With r2SCAN+D3(BJ), we obtain for TiSnSe4 [P2/m] (-2% biaxial strain in the (100) plane) a density of states N(E) averaged over approximately EF ± 0.2 eV of 0.214 states/eV per atom, a strain energy per atom of 6.585 meV per atom and an average in-plane stress (σxx + σyy)/2 (tensile > 0) of -2.198 GPa.

With WC, we obtain for CInZr2 MAX phase a density of states N(E) averaged over approximately EF ± 0.2 eV of 0.290 states/eV per atom.

Calculations on TaMo [Pm-3m] (+1.5% biaxial strain in the (111) plane) with revPBE yield a density of states N(E) averaged over approximately EF ± 0.2 eV of 0.675 states/eV per atom, an average Fermi velocity of 7.062 10⁵ m/s, a strain energy per atom of 6.841 meV per atom and an average in-plane stress (σxx + σyy)/2 (tensile > 0) of 4.276 GPa.

Calculations on cubic PdTiZn2 [Fm-3m, No. 225] with revPBE yield a density of states N(E) averaged over approximately EF ± 0.2 eV of 0.505 states/eV per atom and an average Fermi velocity of 3.125 10⁵ m/s.

Calculations on orthorhombic CuF4Sb [Cmmm, No. 65] (at p = 6 GPa) with PBEsol (remark: doubtful) yield a density of states N(E) averaged over approximately EF ± 0.2 eV of 0.483 states/eV per atom.

With r²SCAN, we obtain for bcc Mo a density of states N(E) averaged over approximately EF ± 0.2 eV of 0.567 states/eV per atom and an average Fermi velocity of 8.303 10⁵ m/s.

Calculations on L10 FePt ((001) in-plane biaxial strain of +1%, no out-of-plane cell relaxation) with r²SCAN yield a density of states N(E) averaged over approximately EF ± 0.2 eV of 0.648 states/eV per atom, an average Fermi velocity of 5.082 10⁵ m/s, a spin polarization ratio near the Fermi energy of -59.53 %, a max. atomic spin moment ms of 3.287 μB, a strain energy per atom of 3.595 meV per atom and an average in-plane stress (σxx + σyy)/2 (tensile > 0) of 4.381 GPa. As measured, FePt (P4/mmm) has an ordered moment of 2.8 μB (for Fe, by neutron diffraction, on a bulk sample).

Calculations on a sheet of MoReSe4 with PBE yield a density of states N(E) averaged over approximately EF ± 0.2 eV of 0.425 states/eV per atom.

Calculations on trigonal SSeTi [P-3m1, No. 164] with rev-vdW-DF2 yield a density of states N(E) averaged over approximately EF ± 0.2 eV of 0.295 states/eV per atom, a Voigt–Reuss–Hill shear modulus of 28.99 GPa, a VRH-averaged elastic modulus E of 69.94 GPa, an elastic constant C11 of 127.1 GPa, an elastic constant C12 of 26.30 GPa and an elastic constant C13 of 13.24 GPa.

With LDA, we obtain for trigonal CGe2Pb [P3m1, No. 156] a density of states N(E) averaged over approximately EF ± 0.2 eV of 0.466 states/eV per atom and an average Fermi velocity of 7.067 10⁵ m/s.

With PBEsol, we obtain for orthorhombic Ge2TiV [Amm2, No. 38] (fixed HfTiGe2 cell) a density of states N(E) averaged over approximately EF ± 0.2 eV of 0.855 states/eV per atom and an average Fermi velocity of 2.588 10⁵ m/s.

Calculations on orthorhombic N3TaVW [Amm2, No. 38] (+2.4% uniaxial deformation along [001]) with LDA yield a density of states N(E) averaged over approximately EF ± 0.2 eV of 0.426 states/eV per atom.

Calculations on Ta4WN5 [P-6m2] (-1% uniaxial strain along [0001]) with LAK yield a density of states N(E) averaged over approximately EF ± 0.2 eV of 0.205 states/eV per atom.

Calculations on B2 MgPd (+3% uniaxial deformation along [001]) with r²SCAN yield a density of states N(E) averaged over approximately EF ± 0.2 eV of 0.375 states/eV per atom, an average Fermi velocity of 6.604 10⁵ m/s and a stress along the uniaxial loading direction (positive for tension) of -1.381 GPa.

Calculations on rhombohedral Ga2GeS4 [R-3m, No. 166] with WC yield a density of states N(E) averaged over approximately EF ± 0.2 eV of 0.148 states/eV per atom.

Calculations on tetragonal Co2InNi [I4/mmm, No. 139] ((001) in-plane biaxial strain of +2.4%, no out-of-plane cell relaxation) with PBE yield a density of states N(E) averaged over approximately EF ± 0.2 eV of 1.371 states/eV per atom, an average Fermi velocity of 2.168 10⁵ m/s, a spin polarization ratio near the Fermi energy of -73.94 %, a max. atomic spin moment ms of 1.489 μB, a strain energy per atom of 15.43 meV per atom and an average in-plane stress (σxx + σyy)/2 (tensile > 0) of 7.483 GPa.